Crystal, Space group, System, observed, Method, Remark, Result
C7H6N4Te, P-1, -, -, r²SCAN+D3(BJ), doubtful: the cell isn't fully relaxed, calculated band gap 1.7 eV
δ-TaN, Fm-3m, -, "TaN (P-6m2): bulk modulus 351 GPa (powder, in situ high-pressure X-ray diffraction)", DFT-HSE06, -, bulk modulus 367 GPa
N, C2/c, at p = 6 GPa, "N2 (Pa-3): optical gap 8.5 eV (film, 6 K, VUV absorption)", DD-r²SCANH, -, calculated band gap 12.3 eV
InGaSSe2, P3m1, -, -, DFT-r2SCAN, -, density of states within about 0.2 eV of the Fermi level 0.115 states/eV per atom
Nb2Ti3V4, P-3m1, -, -, SevenNet-l3i5 (machine-learned potential), doubtful: it relaxed to a cell whose proportions differ from the given one's by over 8%, lowest optical phonon at the zone centre (negative if imaginary) 85.37 cm⁻¹
W3MoS8, Imm2, at p = 4 GPa, -, rev-vdW-DF2, -, volume 17 Å³/atom
Ga5In3N7As, P3m1, -, -, r²SCAN+rVV10, -, density 6.394 g/cm³; mean distance to the nearest neighbour 2.020 Å; lattice constant a 3.394 Å; lattice constant c 22.54 Å; mean distance from the In site to its 4 nearest neighbours 2.129 Å
AlAuB4, P6/mmm, -, -, MS2, -, density of states within about 0.2 eV of the Fermi level 0.128 states/eV per atom
Hf2SnGeO8, I-4m2, -, -, DFT-r2SCAN, -, mean electron effective mass 0.45 m_e
C12H12Br2Cl2AuN2, P-1, "ε_[100] = +2.4%, uniaxial", -, r²SCAN+rVV10, -, "density of states within about 0.4 eV of the Fermi level 0.091 states/eV per atom; energy relative to the unstrained cell 0.232 meV/atom; uniaxial stress, positive in tension 0.234 GPa"
α-cristobalite SiO2, -, -, "shear modulus 39.1 GPa (single crystal, Brillouin scattering), Young's modulus 65.17 GPa (α-cristobalite, 298 K, isotropic aggregate average from single-crystal elastic constants), C11 59.4 GPa (single crystal, Brillouin scattering), C12 3.8 GPa (Brillouin scattering), C13 -4.4 GPa (Brillouin scattering)", DFT-PBEsol, -, shear modulus (Hill average) 39.53 GPa; Young's modulus (Hill average) 59.59 GPa; elastic constant C11 51.94 GPa; elastic constant C12 3.45 GPa; elastic constant C13 -8.13 GPa
In2Ga5As7, R3m, -, -, PET-OMat-S+D3(BJ) (machine-learned potential), -, volume 25 Å³/atom
TaSn2PtS8, P2/m, -, -, rev-vdW-DF2, "doubtful: the average over energy may be far from the value at the Fermi level itself, and can even change the other way", density of states within about 0.4 eV of the Fermi level 0.247 states/eV per atom
Mn2InTaO6, R3, -, -, DFT (LDA), -, largest spin moment on one atom 4.293 μB
NaRuFeP2, I-4m2, -, -, SCAN, -, formation energy -0.5 eV/atom
CsKIn2O2, Cm, -, -, DFT-PBEsol, -, volume 25 Å³/atom
Sc9Al3N2, P-3m1, -1.5% biaxial strain in the (0001) plane, -, DFT-PBEsol, -, volume 18 Å³/atom
MgSn2I6, C2/m, -, -, MS-PBEl, doubtful: it includes the strain energy of another functional's geometry, formation energy -0.7 eV/atom
Hf2PtS6, R-3, at 2 GPa, -, LDA (VWN), -, calculated smallest direct gap 1.315 eV
Hf3Br2Cl4, P3m1, "biaxial ε∥ = -1.5%, (0001) plane", -, HSE06+D3, -, lattice constant a 3.305 Å; lattice constant c 20.82 Å; density 7.059 g/cm³; mean distance to the nearest neighbour 2.599 Å; shortest distance from Br to its first shell of neighbours 2.679 Å; longest distance from Br to its first shell of neighbours 2.680 Å
SrMoS4, I4_1/amd, "biaxial ε∥ = +3%, (001) plane", -, TASK, -, hole mass (harmonic mean over directions) 2.200 m_e
Mn3Al, P4/mmm, -, -, DFT-PBEsol, -, volume 11 Å³/atom
Cs2GeClBr3, Immm, "biaxial ε∥ = -1%, (001) plane", -, DFT-HSE06, -, longest distance from Cl to its first shell of neighbours 2.641 Å; strain normal to the (001) plane 0.521 %
cinnabar CdTe, -, -, -, DFT-PBEsol, -, median energy of the optical transitions 3.203 eV
MnNi6Ga, P4/mmm, "ε_[001] = -2.4%, uniaxial", -, SevenNet-0 (machine-learned potential), -, "energy relative to the unstrained cell 1.460 meV/atom; uniaxial stress, positive in tension -1.669 GPa"
MnSn2, P4/mmm, -, "MnSn2 (tetragonal, I4/mcm): formation enthalpy -27.4 kJ/mol (298 K)", TM, not the ground state, formation energy 0.0 eV/atom
rutile MgF2, -, "biaxial ε∥ = +1%, (110) plane", unstrained MgF2 (P42/mnm): optical gap 11.8 eV (single crystal), GW (G0W0@PBEsol), -, calculated smallest direct gap 11.28 eV
V2Cu, Fmmm, -, -, DFT-r2SCAN, -, longest distance from V to its first shell of neighbours 3.170 Å
Zr2Rh4FeNi, Cmmm, -, -, MACE-MPA-0 (machine-learned potential), without LO-TO splitting, highest zone-center phonon frequency 223 cm-1
FeSnPb, Ima2, FM state, -, HISS, -, calculated band gap 0.0 eV
InGaAlTe4, P-4, P-4 order with 67% unlike pairs, -, DFT-r2SCAN, doubtful: it includes the strain energy of another functional's geometry, formation energy -0.4 eV/atom
YbNbO4, I4_1/amd, -, -, DFT-r2SCAN, -, elastic constant C13 93.61 GPa; elastic constant C33 279.4 GPa; elastic constant C44 17.91 GPa; Poisson's ratio (Hill average) 0.384; longitudinal speed of sound in a polycrystal 5.531 km/s; transverse speed of sound in a polycrystal 2.404 km/s